[SCAN] YAuGa (P6_3/mmc): volume = 20 Å³/atom
[GGA-PBEsol] CaO (P6_3mc): static dielectric constant = 7; vs measured: CaO (Fm-3m): static permittivity = 11.8 (ceramic, at 1 MHz)
[HSE] MgBeZn2S4 (P3m1): calculated band gap = 3.9 eV
[HSE] perovskite YScO3: calculated smallest direct gap = 6.336 eV
[r²SCAN+D3(BJ)-ATM] BaCaMg (I4mm), +2% biaxial strain in the (110) plane: density of states within about 0.2 eV of the Fermi level = 1.064 states/eV per atom, mean Fermi velocity = 3.347 10⁵ m/s, energy relative to the unstrained cell = 4.211 meV/atom, mean in-plane stress, positive in tension = 0.753 GPa
[r²SCAN] rhombohedral BiFeO3 (R3c), -1.5% uniaxial strain along [0001], other dimensions held (remark: without LO-TO splitting): highest zone-center phonon frequency = 636 cm-1; vs measured: unstrained BiFeO3 (R3c): highest zone-centre phonon = 598.84 cm⁻¹ (E mode, highest Raman-active mode)
[optB86b-vdW] HfTa4NbC6 (P3m1): formation energy = -0.8 eV/atom
[mBEEF] zinc-blende GaSb, -1% biaxial strain in the (001) plane (remark: doubtful: the gap is so narrow that the bands may be crossed or inverted): calculated smallest direct gap = 0.125 eV; vs measured: unstrained GaSb (F-43m): band gap = 0.8 eV (80 K, optical absorption edge)
[r²SCAN] CaLaCu2As2 (P-3m1), on the lattice of CaLaPd2As2 (remark: without LO-TO splitting): highest zone-center phonon frequency = 195 cm-1
[r²SCAN] ScRuCo2C (P4/mmm): lattice constant a = 3.836 Å, lattice constant c = 4.023 Å, density = 7.738 g/cm³, mean distance to the nearest neighbour = 2.096 Å, mean distance from Sc to its 12 nearest neighbours = 2.757 Å
[SevenNet-0 (machine-learned potential)] ordered Hf0.5Ti0.5V2Mn3 (I4/mmm): highest zone-centre vibration of the computed cell = 252.9 cm⁻¹, energy of mixing from TiV2Mn3 and HfV2Mn3 in the P4/mmm structure = 7.686 meV/atom
[HSE] orthorhombic perovskite LaGaO3, +4.5% shear strain between [001] and [010]: mean distance to the nearest neighbour = 2.055 Å, shortest distance from Ga to its first shell of neighbours = 1.967 Å, longest distance from Ga to its first shell of neighbours = 2.008 Å
[LDA] Sc2MoZn (P4/mmm): calculated band gap = 0.0 eV
[GGA-PBEsol] GaAl6As7 (R3m) (remark: doubtful): mean electronic relative permittivity = 10.05, mean lattice thermal conductivity at 300 K = 40.25 W/(m K), lattice thermal conductivity across the c axis at 300 K = 44.71 W/(m K), lattice thermal conductivity along the c axis at 300 K = 31.34 W/(m K), mean lattice thermal conductivity at 300 K with a single isotope of each element = 40.44 W/(m K), long-wavelength refractive index (mean over directions) = 3.171
[HSE12] Sc6Sn2C (Fm-3m): bulk modulus = 84 GPa
[r²SCAN] eta-Mn3N2, -1.5% biaxial strain in the (001) plane (remark: doubtful: two programs disagree under PBEsol): lattice constant c = 12.12 Å, strain normal to the (001) plane = 0.539 %; vs measured: unstrained Mn3N2 (tetragonal, I4/mmm): a = 2.974, c = 12.126 Å
[MACE-MPA-0 (machine-learned potential)] Al3RhGa2 (Immm): shear modulus (Hill average) = 33.20 GPa, Young's modulus (Hill average) = 88.49 GPa, Poisson's ratio (Hill average) = 0.333, longitudinal speed of sound in a polycrystal = 4.903 km/s, transverse speed of sound in a polycrystal = 2.456 km/s, elastic Debye temperature = 323.8 K
[PET-MAD-S 1.6 (machine-learned potential)] Y2Zn6Ga (P-3m1): shear modulus (Hill average) = 25.62 GPa, Young's modulus (Hill average) = 68.78 GPa, elastic constant C11 = 101.9 GPa, elastic constant C12 = 53.60 GPa, elastic constant C13 = 58.12 GPa, elastic constant C33 = 112.4 GPa
[HSE] ZrTaNb (I4mm), on the lattice of TiTaNb: density of states within about 0.2 eV of the Fermi level = 1.097 states/eV per atom, mean Fermi velocity = 4.116 10⁵ m/s
[rVV10] SnMgSe2 (P6_3mc): formation energy = -0.8 eV/atom
[GGA-PBEsol] IrPdO2 (R-3m): resistivity times mean free path, ρλ (in the basal plane) = 17.53 10⁻¹⁶ Ω m², Poisson's ratio (Hill average) = 0.390, longitudinal speed of sound in a polycrystal = 4.992 km/s, transverse speed of sound in a polycrystal = 2.122 km/s, elastic Debye temperature = 308.9 K
[SevenNet-l3i5 (machine-learned potential)] Hf2ZrCN2 (P3m1), +3% uniaxial strain along [11-20] (remark: without LO-TO splitting): highest zone-center phonon frequency = 540 cm-1
[RS-DDH] NaBaSF (P4/nmm), +1.2% uniaxial strain along [001]: calculated smallest direct gap = 5.321 eV
[LDA] In4PAs2Sb (I-4): formation energy = -0.2 eV/atom
[AM05] Ge13C (I-4m2): density of states within about 0.4 eV of the Fermi level = 0.085 states/eV per atom
[rVV10] NbTe2Br2 (P-1), +4.5% biaxial strain in the (001) plane: calculated band gap = 0.3 eV
[r²SCAN] chalcopyrite AgGaS2 (I-42d), +0.75% uniaxial strain along [001]: lattice constant a = 5.739 Å, lattice constant c = 10.47 Å, density = 4.656 g/cm³, mean distance to the nearest neighbour = 2.355 Å, shortest distance from Ag to its first shell of neighbours = 2.554 Å, longest distance from Ag to its first shell of neighbours = 2.554 Å; vs measured: unstrained AgGaS2 (I-42d): a = 5.757 Å, density = 4.58 g/cm³
[EV93] BiSeO (I4/mmm) (remark: doubtful): hole mass (harmonic mean over directions) = 0.669 m_e
[EAM (force field)] TaNi5 (P-62m), -4.5% uniaxial strain along [0001]: energy relative to the unstrained cell = 15.28 meV/atom, uniaxial stress, positive in tension = -8.594 GPa
[r²SCAN+D3(BJ)] TaPt2SSe5 (P3m1), at 2 GPa (remark: without LO-TO splitting): highest zone-center phonon frequency = 331 cm-1
[r²SCAN+D3(BJ)] Sn2NbTe2 (I4/mmm): elastic constant C33 = 59.65 GPa, elastic constant C44 = 15.21 GPa, Poisson's ratio (Hill average) = 0.254
[r²SCAN] ordered NbMo0.5W0.5 (Imm2): volume = 17 Å³/atom